First-principles data

When CuPt-ordered In<sub>0.5</sub>Ga<sub>0.5</sub>P [R3m, no. 160] is calculated with HSE06, of the electrons alone, at long wavelengths, the n<sub>max</sub> − n<sub>min</sub> is 0.010 and the refractive index n is 3.023.
We ran r²SCAN on C40 TaGe<sub>2</sub> and found that its second-largest principal plasma energy ħω_p as a fraction of the largest is 0.98, its solar absorption efficiency of a flat surface is 44 %, its luminous transmittance in daylight (10 nm film) is 12 %, its −ε<sub>1</sub>/ε<sub>2</sub> at 633 nm is 0.00, its power reflection coefficient at 633 nm is 55 % and its polarised reflectance contrast ΔR at 633 nm is 4 points.
We ran r²SCAN on LuMoO<sub>4</sub> [P2/c, no. 13] and found that its E<sub>f</sub> is -2.89 eV atom⁻¹.
When SrSn3S4 [Pm] is calculated with HSE, the calculated E<sub>g</sub> (direct) is 1.16 eV, the calculated band-gap energy (incl. SOC) is 1.09 eV, the density ρ is 4.67 g/cm³ and the decomposition energy (negative if stable) is 37 meV per atom.
We ran r2SCANh on ordered Ga<sub>1.5</sub>Al<sub>0.5</sub>O<sub>3</sub> [R-3, no. 148] and found that its E<sub>f</sub> is -2.40 eV atom⁻¹.
When the (10-11) surface of Ti2SnC MAX phase [P63/mmc] is calculated with r²SCAN, the surface energy γ is 1.76 J m-2.
We ran r2SCAN+U+rVV10 on zinc-blende CoO and found that its density ρ is 5.30 g/cm³ and its decomposition energy (negative if stable) is 28 meV per atom. Measurements on CoO (halite, Fm-3m) find a density of 6.45 g/cm³ (calculated from molar volume).
When Al<sub>2</sub>GeTe [I-42d, no. 122] is calculated with r2SCAN+rVV10, the density ρ is 3.98 g/cm³, the decomposition energy (negative if stable) is -1 meV per atom and the cohesive energy (E<sub>coh</sub>) is 3.76 eV atom⁻¹.
When LaTe<sub>3</sub> [Cmcm, no. 63] is calculated with r²SCAN, the second-largest principal plasma energy ħω_p as a fraction of the largest is 0.99, the solar absorption efficiency of a flat surface is 43 %, the luminous transmittance in daylight (10 nm film) is 73 %, the −ε<sub>1</sub>/ε<sub>2</sub> at 633 nm is 0.94, the power reflection coefficient at 633 nm is 63 % and the polarised reflectance contrast ΔR at 633 nm is 55 points.
We ran HSE on Ba<sub>2</sub>YInTe<sub>5</sub> [Cmc2<sub>1</sub>, no. 36] and found that its calculated E<sub>g</sub> (direct) is 1.40 eV. As measured, it has a band gap of 1.36 eV (powder, diffuse reflectance).
When ZnAlON [P3m1, no. 156] is calculated with evGW0 from r2SCAN, the minimum vertical QP gap in eigenvalue-only self-consistent GW with fixed W (evGW0) is 4.78 eV.
We ran HSE on ZnBe<sub>3</sub>Se<sub>4</sub> [I-42m, no. 121] and found that its calculated E<sub>g</sub> is 3.54 eV.
When Heusler Co<sub>2</sub>MnGa [Fm-3m, no. 225] (j: 0.5, double counting: fixed, bands: r2scan, kelvin: 600) is calculated with r2SCAN+DMFT at 600 K with J = 0.5 eV and a fixed double counting, paramagnetic, with an assumed rate for phonons, the DMFT resistivity in the paramagnetic state at 600 K is 170 uOhm cm and the DMFT thermopower in the paramagnetic state at 600 K is -16 μV/K.
When Ca3SbN [Pm-3m] is calculated with r2SCAN+rVV10, the rigidity modulus is 56 GPa and the modulus of elasticity in tension is 130 GPa.
When NaFeSnO<sub>4</sub> [P2<sub>1</sub>/c, no. 14] is calculated with r2SCAN+U, the largest atomic magnetic moment is 3.99 Bohr magnetons, the saturation magnetization is 0.00 T and the energy change from FM to the most stable non-FM ordering is -52 meV per magnetic atom.
We ran r²SCAN on Cu<sub>2</sub>CdO<sub>4</sub> [I4<sub>1</sub>/a, no. 88] and found that its rigidity modulus is 56 GPa and its modulus of elasticity in tension is 150 GPa.
When MgNiSi<sub>2</sub>O<sub>6</sub> [C2/c, no. 15] is calculated with r2SCAN+U, with HSE06's ε∞, the frequency of the highest optical mode at the Γ point (LO–TO splitting included) is 1133 cm⁻¹.
When the B33 HfPt(111) surface is calculated with r²SCAN, the electron work function is 4.12 eV.
We ran the Boltzmann equation for a metal (on r2SCAN's electron-phonon coupling, with PBEsol's spin-orbit correction) on ZrReSi [P-62m, no. 189] (spin-orbit: if heavy) and found that its r2SCAN electron-phonon resistivity at 300 K, SOC-corrected where applicable is 60.20 uOhm cm, its r2SCAN electron-phonon resistivity at 300 K in the lowest-resistivity direction, including any SOC correction is 30.29 uOhm cm, its ρ<sub>max</sub>/ρ<sub>min</sub> over directions (r2SCAN, SOC-corrected where applicable) is 3.93, its r2SCAN electron mean free path at 300 K, including any spin-orbit correction is 6.3 nm, its τ<sub>Drude</sub> (300 K, r2SCAN, SOC-corrected where applicable) is 17.3 fs and its r2SCAN resistivity of a square wire of width 8 nm at 300 K, including any spin-orbit correction is 40.6 uOhm cm.
We ran r²SCAN on Ti<sub>3</sub>NbO<sub>8</sub> [P2/m, no. 10] and found that its B<sub>0</sub> is 222 GPa.
When YAl<sub>3</sub>Ge<sub>3</sub> [P6<sub>3</sub>mc, no. 186] is calculated with r²SCAN, the E<sub>f</sub> is -0.35 eV atom⁻¹.
When TaWO<sub>5</sub> [C2/c, no. 15] is calculated with r2SCAN+U, the rigidity modulus is 106 GPa and the modulus of elasticity in tension is 275 GPa.
We ran GGA-PBEsol on La10Sn4O3 [I4/mmm] and found that its volume is 26.3 A^3/atom.
When Sc<sub>4</sub>ZnIn<sub>3</sub> [Im-3m, no. 229] is calculated with r²SCAN, the rigidity modulus is 33 GPa and the modulus of elasticity in tension is 87 GPa.
We ran r²SCAN on SrCoRuO<sub>5</sub> [C2/c, no. 15] and found that its density ρ is 5.30 g/cm³, its decomposition energy (negative if stable) is 41 meV per atom and its cohesive energy (E<sub>coh</sub>) is 5.12 eV atom⁻¹.
When SrIr<sub>3</sub>B<sub>2</sub> [P6/mmm, no. 191] is calculated with r²SCAN, the TDDFT absorption depth at 30.4 nm is 15.5 nm, the TDDFT absorption depth at 58.4 nm is 5.3 nm, the reflectivity at 30.4 nm (TDDFT) is 2.14 % and the reflectivity at 58.4 nm (TDDFT) is 20.5 %.
When TiS<sub>5</sub> [Cmcm, no. 63] is calculated with r2SCAN+D4, the magnetic moment per atom is 0.00 μB per atom.
When NbBr<sub>4</sub> [C2/m, no. 12] is calculated with Boltzmann equation in r2SCAN+rVV10, the wave-like tunneling fraction of the lattice thermal conductivity at 300 K from the Boltzmann transport equation with r2SCAN is 5.65 %, the κ<sub>L</sub>,max/κ<sub>L</sub>,min at 300 K (r2SCAN, BTE) is 7.23, the smallest principal value of the lattice thermal conductivity tensor at 300 K from the Boltzmann transport equation with r²SCAN is 0.61 W/(m·K), the mean relative phonon linewidth at 300 K (BTE, r2SCAN) is 2.12 % and the average lattice thermal conductivity at 300 K (r2SCAN+rVV10) is 1.91 W/(m·K).
We ran r2SCAN+rVV10 on Ce<sub>3</sub>BiTe<sub>2</sub> [P-3m1, no. 164] and found that its density ρ is 7.25 g/cm³, its decomposition energy (negative if stable) is 4 meV per atom, its cohesive energy (E<sub>coh</sub>) is 4.95 eV atom⁻¹ and its density of states at the Fermi level is 0.83 per eV per atom.
We ran r2SCANh on Bi<sub>24</sub>B<sub>2</sub>O<sub>39</sub> [P1, no. 1] and found that its E<sub>f</sub> is -1.32 eV atom⁻¹.
When MgHg3Te4 [P-43m] is calculated with HSEsol, the calculated E<sub>g</sub> is 0.73 eV.
When Nd<sub>3</sub>N<sub>2</sub>Cl [P6<sub>3</sub>/mmc, no. 194] is calculated with r2SCAN, with a whole hole, the absorption cross-section at the first N K-edge peak with a full core hole is 1.718 Mb, the position of the lowest-energy peak in the nitrogen K-edge X-ray absorption spectrum calculated with a full 1s core hole is 399.18 eV, the first inflection point of the N K-edge with a full core hole is 396.5 eV and the position of the most intense feature in the nitrogen K-edge spectrum calculated with a full 1s hole is 399.2 eV.